HSE06 gives ThTiO₄ (I4₁/amd) a theoretical E_g^dir of 5.73 eV.
HSE06 predicts that potassium metaphosphate (KPO₃) (Pnma) has a theoretical E_g^dir of 6.80 eV.
HSE06 gives Na2CdCl4 (Pbam) a theoretical E_g^dir of 5.18 eV.
HSE06 predicts that Li₅OBr₃ (P4/mmm) has a theoretical E_g^dir of 6.18 eV.
HSE06 predicts that TcO3F (P21/c) has a theoretical E_g^dir of 3.87 eV.
HSE06 predicts that CuPS₃ (P4₂/mnm) has a theoretical E_g^dir of 2.40 eV. Experiment gives it a band gap of 2.2 eV (298 K, UV-vis diffuse reflectance).
r2SCAN predicts that lead sesquioxide (Pb₂O₃) (R3c) has a theoretical E_g^dir of 1.30 eV.
HSE06 predicts that marcasite-type osmium ditelluride has a theoretical E_g^dir of 1.58 eV.
r2SCAN gives RbNaMg₂F₆ (Pmc2₁) a theoretical E_g^dir of 7.65 eV.
HSE06 predicts that Li2TaNbO6 (R3) has a theoretical E_g^dir of 5.18 eV.
HSE06 predicts that Cs₂Mg(CO₃)₂ (R3̄m) has a theoretical E_g^dir of 5.45 eV.
r2SCAN+rVV10 predicts that CsRbO (R3m) has a theoretical E_g^dir of 2.01 eV.